Calculated properties

GFN1-xTB (tight binding) gives SiGeC2 (P-6m2) (-0.75% biaxial strain in the (10-10) plane) (remark: without LO-TO splitting) a highest zone-center phonon frequency of 894 cm-1. SevenNet-0 (machine-learned potential) gives ScYN$_{2}$ (P4/mmm) (ε = +2% along [110], all other strain components zero) (remark: without LO-TO splitting) a highest zone-center phonon frequency of 498 cm-1. PBE+D4 gives CuAgCl$_{2}$ (P3m1) (at a pressure of 4 GPa) (remark: doubtful: it relaxed to a cell whose proportions differ from the given one's by over 8%; without LO-TO splitting) a highest zone-center phonon frequency of 333 cm-1. Experimentally, unstrained BN (hexagonal, AA' stacking, P63/mmc) has a highest zone-centre phonon of 1366 cm⁻¹ (Raman spectroscopy). PBE+D3(BJ) predicts that w-BN (P63mc) (+1.5% uniaxial strain along [0001]) (remark: without LO-TO splitting) has a highest zone-center phonon frequency of 1110 cm-1. MACE-MPA-0 (machine-learned potential) predicts that L12 Cu$_{3}$Pt (remark: without LO-TO splitting) has a highest zone-center phonon frequency of 214 cm-1. PET-OMAD-S+D3(BJ) (machine-learned potential) gives vacancy-ordered double perovskite SnCs$_{2}$I$_{6}$ (+2% [001] uniaxial strain) (remark: without LO-TO splitting) a highest zone-center phonon frequency of 168 cm-1. Experiment gives unstrained NbP (non-centrosymmetric body-centred tetragonal (NbAs type), I41md) a highest zone-centre phonon of 389.2 cm⁻¹ (single crystal, 300 K, polarized micro-Raman). PET-OMAD-S (machine-learned potential) predicts that NbP (I41md) (+1.6% biaxial strain in the (001) plane, other dimensions held) (remark: without LO-TO splitting) has a highest zone-center phonon frequency of 351 cm-1. LDA predicts that Ag2ClI (Amm2) (remark: without LO-TO splitting) has a highest zone-center phonon frequency of 158 cm-1.